First-principles data

We ran G0W0 with the Bethe-Salpeter equation (from r2SCAN) on MgO (space group Fm$\bar{3}$m) and found that its computed optical band gap (G0W0-BSE) is 7.73 eV, its lowest direct exciton energy (G0W0+BSE) is 7.73 eV and its computed E$_{b}$ of the optical-gap exciton is 0.46 eV. Experimentally, it has a band gap of 7.77 eV.
We ran HSE06 on Ca$_{3}$(TeO$_{3}$)$_{2}$Br$_{2}$ (space group C2/m) and found that its computed smallest direct band-gap energy E$_{g}$,dir is 4.67 eV.
We ran r2SCAN+rVV10 on TiSeCl (space group P21/m) and found that its E$_{form}$ is -1.62 eV per atom.
We ran r²SCAN on the point defect V$_\text{Au}^{0}$ in K$_{3}$Au$_{3}$Sb$_{2}$ (space group R$\bar{3}$m) (Au-rich) and found that its energy of formation is 1.14 eV.
We ran RPBE on the (100) surface of antiperovskite Nd3InN (space group Pm-3m) (slab: large) and found that its E$_{ads}$(N) from RPBE is -1.98 eV.
We ran r²SCAN on the point defect C$_\text{i}$ in Ba$_{2}$Pd$_{9}$Sb$_{3}$ (space group C2/c) and found that its binding energy E$_{b}$ of one inserted C atom is -2.21 eV, its volume change on inserting one C atom is 7.0 Å3 and its total magnetic moment of the cell with one extra C atom relative to the pristine cell is 0.00 Bohr magnetons.
We ran r²SCAN on V$_{36}$MoRh$_{17}$C$_{18}$ (space group P$\bar{6}$m2) and found that its E$_{form}$ is -0.54 eV per atom.
We ran HSE06 on ScInN$_{2}$ (space group Pna2$_{1}$) and found that its electron Fermi-surface complexity factor calculated with the HSE06 hybrid functional is 1, its minimum eigenvalue of the electron effective mass tensor at the HSE06 level is 0.44 m_0, its HSE06 electron effective mass along the heaviest direction is 0.49 m_0, its minimum same-k energy spacing from the lowest conduction band to the next near the conduction band minimum in HSE06 is 1.49 eV, its assured N$_{v}$*K* for electrons (HSE06) is 1 and its assured HSE06 electron DOS effective mass is 0.46 m_0.
When Hf6BeSb2 (space group P-62m) is calculated with GGA-PBEsol, the E$_{form}$ is -0.47 eV per atom.
We ran r2SCAN+rVV10 on In$_{2}$SeS$_{2}$ (space group I4$_{1}$md) and found that its crystallographic density D$_{x}$ is 4.10 g/cm3, its decomposition energy ΔE$_{d}$ (compound minus competing phases) is 70 meV/atom and its crystal binding energy relative to isolated atoms is 3.50 eV per atom.
When the point defect Cd$_\text{In}$ in Cu$_{2}$InAlTe$_{4}$ (space group I$\bar{4}$) is calculated with the study of a defect (r2SCAN+rVV10, against HSE06's band edges), the mid-gap defect formation energy in the most favourable chemical-potential limit is -0.18 eV.
When TlBS$_{2}$ (space group R$\bar{3}$m) is calculated with r2SCAN+rVV10, the mean atomic volume is 20.5 Å³ per atom. In the lab, it shows a volume of 20.49 Å³/atom (diffraction).